PbNbSr₂O₆ (#123) by GGA-PBE (remark: without LO-TO splitting) -> top zone-centre optical mode 699 cm^-1
rhombohedral FeF3 (R-3c) by MACE-MPA-0 (machine-learned potential) -> volume 14.7 Å³/atom [measured: volume 12.98 Å³/atom (diffraction)]